We ran HSE06 on HfK2O6Po (Fm-3m) and found that its calculated widest DOS gap near the Fermi level EF is 2.404 eV and its calculated electronic gap between occupied and empty levels is 2.371 eV.

We ran vdW-DF-cx on BiSbSSe2 (Pm) and found that its heat of formation is -0.35 eV atom⁻¹.

We ran HSE06 on the (010) surface of Ta3W2Mo2 (P-1) (11.9 Å film) (remark: doubtful: it includes the strain energy of another functional's geometry) and found that its surface formation energy is 3.60 J/m^2.

We ran r2SCAN on a zirconium-on-magnesium substitution in CaTi2O4-type Al2MgO4 (substituted fraction x = 1/6) (remark: doubtful) and found that its calculated widest DOS gap near the Fermi level EF is 5.628 eV.

We ran HSE06 on ordered Hf0.25Ti0.75Se2 (P1) and found that its energy relative to the composition-weighted average of HfSe2 and TiSe2 in their Pca21 forms is 9.476 meV/atom.

We ran PBEsol on a (11-20) slab of CuNbPt (film thickness ~9 Å) and found that its calculated band gap is 0.00 eV.

We ran EAM (force field) on the (0001) surface of Pt7Au2 (P-31m) (13.7 Å film) and found that its surface formation energy is 2.37 J/m^2.

We ran rVV10 on the neutral selenium vacancy (site 1 of 8) in NbSe8TaW2 (P3m1) (36-site supercell) and found that its D(E) averaged from about 0.4 eV below to about 0.4 eV above EF is 0.326 states/eV per atom.

When the (0001) surface of Co3Ni (P63/mmc) (7.9 Å film) is calculated with PBEsol, the D(E) averaged from about 0.2 eV below to about 0.2 eV above EF is 0.922 states/eV per atom, the spin polarization near EF is -65.18 % and the largest local magnetic moment (spin contribution) is 1.754 Bohr magnetons.

When TaWMo2Ge4Si4 (Imm2) is calculated with HSE06, the heat of formation is -0.26 eV atom⁻¹.

When CoCu7Pt4 (P2/m) is calculated with EAM (force field), the cell volume per atom is 12.2 Å³ per atom.

We ran HSE06 on the (010) surface of Y6C2PS3 (C2/m) (5.6 Å film) (remark: doubtful: it includes the strain energy of another functional's geometry) and found that its surface formation energy is 1.96 J/m^2.

When Co3La8Pd (R-3m) is calculated with WC (remark: doubtful: it includes the strain energy of another functional's geometry), the heat of formation is -0.08 eV atom⁻¹.

When Zr2Pd9Ag (P4/mmm) is calculated with r2SCAN, the D(E) averaged from about 0.4 eV below to about 0.4 eV above EF is 0.540 states/eV per atom.

When a (110) slab of L21 Cu2GdIn (thickness t = 9.3 Å) is calculated with PBEsol+U, the D(E) averaged from about 0.2 eV below to about 0.2 eV above EF is 0.600 states/eV per atom, the spin polarization near EF is 1.94 % and the largest local magnetic moment (spin contribution) is 6.974 Bohr magnetons.

We ran PBEsol on a (110) slab of Au3Pt (Pmmm) (thickness t = 11.6 Å) and found that its D(E) averaged from about 0.2 eV below to about 0.2 eV above EF is 0.416 states/eV per atom.

We ran rVV10 on a 2D form of Cl4OOsTl (C2/m) (thickness of 2 layers) (remark: doubtful) and found that its cleavage energy is 0.38 J/m^2.

We ran HSE06 on Na3Mn2SbO6 (C2/m) and found that its a-axis lattice constant is 5.493 Å, its lattice constant b is 9.483 Å and its lattice parameter c is 5.705 Å. Experimentally, Na3Mn2SbO6 (C2/m) has a = 5.49, b = 9.484, c = 5.711 Å (298 K, powder X-ray diffraction, on the paper's own axes).

We ran LDA on Al4CoPt3 (Im-3m) and found that its calculated band gap is 0.00 eV.

We ran OFR2 on the (110) surface of Ga2GeS (I-42d) (11.9 Å film) and found that its ionization potential (IP) is 4.92 eV.

When a neutral zirconium interstitial in S8SnZr4 (R-3m) (26-site supercell) is calculated with MS1, the D(E) averaged from about 0.4 eV below to about 0.4 eV above EF is 0.449 states/eV per atom.

We ran HSE06 on a (110) slab of GaLa3O (P4/mmm) (thickness t = 5.3 Å) (remark: doubtful: it includes the strain energy of another functional's geometry) and found that its surface formation energy is 0.64 J/m^2.

When a 2D form of OPoTh (P4/nmm) (thickness of 2 layers) is calculated with HSE06+D3(BJ), the calculated smallest direct gap is 1.256 eV and the direction-averaged hole mass mh (harmonic mean) is 0.237 m_e.

When a 2D form of S4Se2Sn2Zr (C2/m) (thickness of 2 layers) is calculated with HSE06+D3, the calculated band gap is 1.41 eV.